Simulation summary

In the lab, unstrained GeO2 (P42/mnm) shows a = 4.395, c = 2.86 Å (X-ray diffraction). In the lab, unstrained GeO2 (tetragonal, P42/mnm) shows a density of 6.28 g/cm³ (single crystal). We ran DFT-PBEsol on rutile GeO2 (space group P42/mnm) (+2.4% biaxial strain in the (001) plane) and found that its lattice parameter along the a axis is 4.532 Å, its unit-cell parameter c is 2.848 Å, its volumetric mass density is 5.940 g/cm^3, its ⟨d_NN⟩ is 1.881 Å, its distance from oxygen to the closest atom in its first coordination shell is 1.881 Å and its maximum first-shell O–neighbour separation r_max is 1.976 Å. When Bi2RuFeO6 (space group R3) (+2% biaxial strain in the (0001) plane) is calculated with DFT-PBE, the magnetic moment per atom is 0.37 Bohr magnetons per atom. We ran PET-OMAD-S+D3(BJ) (machine-learned potential) on AgCuS (space group Cmcm) (-1.2% biaxial strain in the (010) plane) (remark: doubtful: it relaxed to a cell whose proportions differ from the given one's by over 8%; without LO-TO splitting) and found that its highest phonon wavenumber at q = 0 (without LO–TO splitting) is 324 1/cm. We ran PBE+D3(BJ) on tetragonal SnO (-1.5% biaxial strain in the (001) plane) (remark: without LO-TO splitting) and found that its highest phonon wavenumber at q = 0 (without LO–TO splitting) is 476 1/cm. When an atomically thin sheet of MoSSe is calculated with HSE06@PBE, the theoretical E_g is 2.06 eV. When CdSnO2 (space group P4mm) is calculated with LDA+U, the directional harmonic mean hole mass ⟨1/m_h*⟩⁻¹ is 0.735 m₀. When SnGe2O6 (space group C2) (-2% biaxial strain in the (010) plane) is calculated with DFT-PBEsol (remark: doubtful), the directional harmonic mean hole mass ⟨1/m_h*⟩⁻¹ is 3.579 m₀. We ran DFT (LDA) on Ni2Ge (space group P63/mmc) and found that its volume is 11.1 Å³ per atom. When ZrTa6C7 (space group R-3m) (-1.5% biaxial strain in the (0001) plane) is calculated with DFT-PBEsol, the (0001) out-of-plane strain is 1.078 %. We ran DFT-PBE on La2Ir2Ga3Sb3 (space group Cm) and found that its lattice parameter along the a axis is 11.64 Å, its lattice constant b is 4.644 Å, its unit-cell parameter c is 9.325 Å, its volumetric mass density is 8.817 g/cm^3, its ⟨d_NN⟩ is 2.661 Å and its interaxial angle β in the conventional cell is 112.5 °. When Na2CuNiF6 (space group P4mm) is calculated with DFT-r2SCAN, the theoretical E_CBM − E_VBM over the mesh k-points only (may exceed the true E_g, taken as 0 if below 0.1 eV) is 0.00 eV. When ordered Ru2Ge0.5Si0.5 (space group P-6m2) (at 4 GPa) is calculated with MACE-MPA-0 (machine-learned potential), the volume is 13.5 Å³ per atom. When Sc2In2AlN5 (space group R3m) (-0.8% biaxial strain in the (0001) plane) is calculated with DFT-PBEsol, the theoretical E_g is 0.85 eV. We ran DFT-r2SCAN on TaVS5 (space group P2/m) and found that its density of states within about 0.4 eV of the Fermi energy is 0.365 states/eV per atom. We ran CHGNet 0.3.0+D3(BJ) (machine-learned potential) on GeC3O8 (space group C2) (+3% uniaxial strain along [100]) and found that its volume is 9.0 Å³ per atom. We ran DFT-PBEsol on W5GeSi2 (space group Ima2) (-1.2% biaxial strain in the (100) plane) (remark: doubtful: the average over energy may be far from the value at the Fermi level itself, and can even change the other way) and found that its density of states within about 0.4 eV of the Fermi energy is 0.581 states/eV per atom. We ran MACE-MPA-0+D3(BJ) (machine-learned potential) on TiSiO4 (space group Cmmm) (+2% biaxial strain in the (001) plane) and found that its lowest zone-center optical phonon frequency (negative if imaginary) is 175.9 1/cm. We ran rev-vdW-DF2 on MoSn2S6 (space group C2/m) (+2% uniaxial strain along [100]) and found that its theoretical E_g is 0.00 eV. When WC-type VN (+3% uniaxial strain along [1-100], other dimensions held) is calculated with DFT-PBEsol, the density of states within about 0.2 eV of the Fermi energy is 0.170 states/eV per atom, the energy relative to the unstrained structure is 14.54 meV atom⁻¹ and the uniaxial stress (+ tensile, − compressive) is 18.42 GPa. When PbSbAsO6 (space group P312) (-1% biaxial strain in the (0001) plane) is calculated with PET-MAD-S 1.6 (machine-learned potential), the energy relative to the unstrained structure is 2.650 meV atom⁻¹ and the average in-plane normal stress (+ tensile, − compressive) is -3.108 GPa. When alpha-quartz SiO2 (space group P3121) (+1% biaxial strain in the (0001) plane) is calculated with DFT-PBE, the (0001) out-of-plane strain is -0.218 %. We ran MACE-MPA-0 (machine-learned potential) on Al3GaSb2As2 (space group Fmm2) (+0.8% biaxial strain in the (001) plane) and found that its volume is 26.6 Å³ per atom. When PdS (P42/m) is measured, the volume is 17.08 Å³/atom (diffraction). When vysotskite (PdS) (space group P42/m) is calculated with DFT-PBEsol, the volume is 16.9 Å³ per atom. We ran HSEsol on Ge4S7Se (space group R3m) (remark: doubtful: the step to a band edge, which was taken from another method's bands, may not hold here) and found that its theoretical E_g is 0.77 eV.